Calculated properties

| formula | symmetry | case | method | remark | result | experiment |
|---|---|---|---|---|---|---|
| tetragonal intermetallic VMo₇ | P4/mmm | - | r²SCAN | - | volume 15.3 Å³ per atom | - |
| cubic aluminium (Al) | P4₁32 | - | PBEsol | - | density 2.69 g/cm³; energy above competing phases 65 meV/atom; states at Fermi level 0.40 per eV per atom | Al (fcc, Fm-3m): density = 2.7 g/cm³ |
| BP | P42/mnm | - | r²SCAN+rVV10 | - | net moment 0.00 μB per atom | - |
| MnSnSi2O6 | C2/c | (111) surface | r²SCAN+U | - | surface energy 0.64 J/m² | - |
| monoclinic In₆Se₇ (indium selenide) | P2₁/m | - | r²SCAN+rVV10 | - | net moment 0.00 μB per atom | - |
| monoclinic Ca₂C₃ (calcium carbide) | C2/m | - | HSE06 | - | computed least direct gap 2.00 eV | - |
| trigonal Ge₃SiO(01-11) | P3 | - | r²SCAN | - | surface energy 1.14 J/m² | - |
| hexagonal Gd₄BaSi₃O₁₃ | P6₃ | site: Gd1 | a calculation of Ce³⁺'s light (r²SCAN+U ΔSCF and a learned potential's force constants) | - | width of each of Ce³⁺'s two emission bands at 300 K 186 meV | - |
| trigonal Al₂Ir₂Os₄ZrHf₂Si(10-13) | P-3m1 | - | r²SCAN | - | surface energy 2.62 J/m² | - |
| triclinic Sr₅GdYAlB₆NO₁₇ | P1 | - | r²SCAN | - | shear modulus 48 GPa; Young's modulus 123 GPa | - |
| orthorhombic Zn₂La₆O₆Te₂Se₃ | Imm2 | As atom occupying a Se lattice site | the study of a defect (r²SCAN, against HSE06's band edges, with one trapped carrier's self-interaction removed) | - | defect's formation energy in mid-gap, under the growth that favours it 0.27 eV | - |
| triclinic Pt₄Br₅F₁₁ | P1 | - | r²SCAN+rVV10 | - | density 6.67 g/cm³; energy above competing phases 19 meV/atom; cohesive energy 3.17 eV/atom | - |
| (NH4)6Tl3Mg8RuF27 | R-3 | (01-12) surface | r²SCAN | perhaps lowered by a distortion | surface energy 0.80 J/m² | - |
| tetragonal Ba₄Sn₃O₁₀ (barium tin oxide) | I4/mmm | - | HSE06 | - | computed least direct gap 3.43 eV; computed band gap with spin-orbit coupling 3.13 eV | - |
| orthorhombic KGdC₂O₆ | Pmc2₁ | - | an estimate of Ce³⁺'s light (PBEsol ΔSCF and a learned potential's force constants, scaled to measurement) | - | estimated energy of Ce³⁺'s 5d-4f emission 3.33 eV | - |
| tetragonal WScBaKO₆(111) | P4/nmm | - | r²SCAN | - | surface energy 1.13 J/m² | - |
| trigonal Ti₉C₄O₂(11-23) | P-3c1 | - | r²SCAN | - | surface energy 2.20 J/m² | - |
| tetragonal HgSc₂HfS₆ (mercury scandium hafnium sulfide) | I4₁/amd | - | r²SCAN | - | shear modulus 24 GPa; Young's modulus 64 GPa | - |
| tetragonal intermetallic Ca₃MgAl₈ | P-4m2 | - | r²SCAN | - | volume 20.5 Å³ per atom | - |
| orthorhombic Zr₂Ni₃Si₅ (zirconium nickel silicide) | Ibam | (130) surface, treated as non-magnetic | r²SCAN | - | surface energy 1.54 J/m² | - |
| Li4RhH4 | I4/m | (110) surface | r²SCAN | - | surface energy 0.57 J/m² | - |
| tetragonal HgK₂GeS₄ | I-42m | - | r²SCAN | - | shear modulus 14 GPa; Young's modulus 35 GPa | - |
| triclinic SrBi₆O₂₀P₄(101) | P-1 | - | r²SCAN | - | surface energy 0.67 J/m² | - |
| orthorhombic SrCa₂Sn₂O₇ (strontium calcium tin oxide) | Cmc2₁ | - | r²SCAN+rVV10 | - | bulk modulus 148 GPa | - |